With PBE+U, we obtain for V2TaNbO8 (P-4m2, No. 115) ((1+1) SL) a largest atomic spin magnetic moment of 1.855 μ_B. With LDA, we obtain for NbMoCr2Al2C2 (P3m1, No. 156) ((1+1) SL) a crystal density of 6.383 g/cm3, a mean nearest-neighbour (NN) spacing of 2.162 Å, a cell length a of 2.928 Å, a length of lattice vector c of 12.99 Å, an average bond length from Nb to its 3 closest atoms of 2.151 Å and an average bond length from Mo to its 3 closest atoms of 2.094 Å. With MACE-MPA-0+D3(BJ) (machine-learned potential), we obtain for Zn4S3Se (Cm, No. 8) a volume per atom of 20.3 A^3/atom. Calculations on Mg2RbAgF6 (P4/mmm, No. 123) ((1+1) SL) with WC yield an electron effective mass of 0.62 m₀. With rSCAN, we obtain for CdHgS2 (Pca21, No. 29) ((2+2) SL) a calculated bandgap energy of 0.50 eV. With PBE+D3(BJ), we obtain for a freestanding sheet of HfSeTe (bilayer, 180° twist, Te on top of Te) a DOS within ~0.2 eV of EF of 0.224 states/eV per atom and a binding energy per unit area between the two layers of 0.416 J/m2. Calculations on a freestanding sheet of LaLuGeI2 with PBEsol+D3(BJ) (remark: doubtful) yield an EA of 4.36 eV. Calculations on cubic ceria with MACE-MPA-0+D3(BJ) (machine-learned potential) yield a formation enthalpy of -3.68 eV/atom. In experiments on it, the formation enthalpy is -1083 kJ/mol, or -3.742 eV/atom (298.15 K). Calculations on Al4SbAsBi2 (P-4m2, No. 115) ((1+1) SL) with PBEsol yield a directional harmonic mean hole mass ⟨1/mh*⟩⁻¹ of 0.072 m₀, a Voigt–Reuss–Hill shear modulus of 27.32 GPa, an aggregate Young's modulus Y (VRH) of 69.72 GPa, an elastic stiffness constant C11 of 94.85 GPa, an elastic stiffness constant C12 of 22.12 GPa and an elastic stiffness constant C13 of 39.13 GPa. Calculations on a freestanding sheet of zirconium monochloride (parallel-stacked bilayer, Cl on top of Cl) with PBE+D3(BJ) yield a calculated bandgap energy of 0.00 eV. Calculations on ZrWN2 (P-6m2, No. 187) ((4+4) SL) with SevenNet-l3i5 (machine-learned potential) yield a formation enthalpy of -0.69 eV/atom. Calculations on Al2NP (P3m1, No. 156) with PET-MAD-S 1.6 (machine-learned potential) yield an elastic stiffness constant C44 of 61.25 GPa, a Γ-point frequency of the computational cell's topmost phonon branch of 667.4 cm^-1, a Poisson's ratio from the Hill-averaged bulk and shear moduli of 0.268, a Vickers hardness (empirical model) of 10.21 GPa, a longitudinal wave speed cL in a polycrystal of 8.793 km s⁻¹ and a transverse elastic wave velocity in the polycrystal of 4.951 km s⁻¹. Calculations on lanthanum nickel carbide (Amm2, No. 38) with r2SCAN+rVV10 yield a calculated bandgap energy of 0.00 eV. When it is measured, the band gap is 0 eV (a metal, no gap). With LDA+U, we obtain for a freestanding sheet of cobalt dioxide (two monolayers in the same orientation, oxygen above cobalt) an IP of 8.57 eV. Calculations on TiMo2RuC2 (Imm2, No. 44) with r²SCAN yield a formation enthalpy of -0.22 eV/atom. With PBE, we obtain for Sb3AlAs2P2 (Pm) (2 + 2 superlattice) a crystal density of 5.207 g/cm3, a mean nearest-neighbour (NN) spacing of 2.560 Å, a cell length a of 4.347 Å, a b of 11.09 Å, a length of lattice vector c of 7.992 Å and a conventional unit cell angle β of 90.08 °.